First-principles data

| Crystal | Symmetry | System | Theory | Calculated E_g [eV] | experiment |
|---|---|---|---|---|---|
| TiGeO4 | P-421m | (001) face, 5.9 Å thin film | GGA-PBE | 2.80 | - |
| AuCu I | - | (110) face, 12.3 Å thin film | GGA-PBE | 0.00 | - |
| TlInS2-II | R-3m | (11-20) surface, 3.8 Å film | DFT-LDA | 1.51 | bulk TlInS2 (layered, C2/c): band gap 2.28 eV (fundamental absorption edge) |
| R8 Si | - | (10-10) face, 6.1 Å slab, dangling bonds saturated with H | HSE | 2.18 | bulk Si (Fd-3m): band gap 1.11 eV (300 K) |